* MgZnO2 (space group P3m1), -1% biaxial strain in the (10-10) plane: GGA-PBE conduction-band effective mass 0.25 mₑ
* monoclinic ordered Sn0.5Si0.5O2 (space group C2, No. 5), -1% [001] uniaxial strain: PET-OMat-S (machine-learned potential) volume per atom 18.6 Å^3/atom
* trigonal NbMo2 (space group P-3m1, No. 164): revPBE density of states within about 0.2 eV of the Fermi energy 0.930 states/eV per atom, mean Fermi speed 5.468 10⁵ m/s
* rock-salt PbTe (space group Fm-3m): GGA-PBEsol volume per atom 33.5 Å^3/atom; vs expt.: volume 33.61 Å³/atom (298 K, diffraction)
* orthorhombic Ti2CrSi6 (space group C222, No. 21): WC density of states within about 0.2 eV of the Fermi energy 0.360 states/eV per atom
* monoclinic Cd3AlGaSnO8 (space group Cm, No. 8): SCAN conduction-band effective mass 0.21 mₑ
* monoclinic Sn3GeSi2N8 (space group Pm, No. 6), biaxial ε∥ = +0.5%, (100) plane: SevenNet-l3i5+D3(BJ) (machine-learned potential) E(ε) − E(0) 0.347 meV per atom, mean in-plane stress (negative in compression) 0.792 GPa
* monoclinic ordered AlAs0.875Sb0.125 (space group Pm, No. 6), +2.4% axial strain along [010] at fixed cross-section: GGA-PBEsol conduction-band effective mass 0.15 mₑ
* tetragonal SiNbN2 (space group I41/amd, No. 141): PET-OMAD-S (machine-learned potential) lowest zone-center optical phonon frequency (negative if imaginary) -418.5 cm^-1
* CsCl-type LiHg: PET-OMAD-S (machine-learned potential) volume per atom 17.2 Å^3/atom; vs expt.: volume 17.76 Å³/atom (diffraction)
* rock-salt TiC (space group Fm-3m): GGA-PBE formation energy -0.92 eV/atom; vs expt.: formation enthalpy -184.1 kJ/mol (NaCl type, 298 K)
* HfGeSi2O8 (space group Pm): GGA-PBEsol mass density 6.449 g/cm3, average nearest-neighbor distance 1.838 Å, lattice constant a 4.384 Å, lattice parameter b 2.868 Å, c lattice constant 8.915 Å, ∠(a, c) of the conventional cell 90.00 degrees
* cubic scandium mononitride: r²SCAN incompressibility 213 GPa; vs expt.: bulk modulus 221 GPa (powder, synchrotron XRD in a diamond anvil cell to 53.9 GPa)
* orthorhombic TaSi (space group Cmmm, No. 65): r²SCAN density of states within about 0.2 eV of the Fermi energy 0.390 states/eV per atom
* tetragonal Cu2PbSnTe4 (space group I-4, No. 82), biaxial ε∥ = +2.4%, (100) plane: PBE+D3 volume per atom 33.3 Å^3/atom
* monoclinic Ag2Sb2S3Te3 (space group Cm, No. 8), in the Ag2P2S3Te3 lattice: GGA-PBEsol average nearest-neighbor distance 2.551 Å, average distance from the Sb site to its first coordination shell 2.402 Å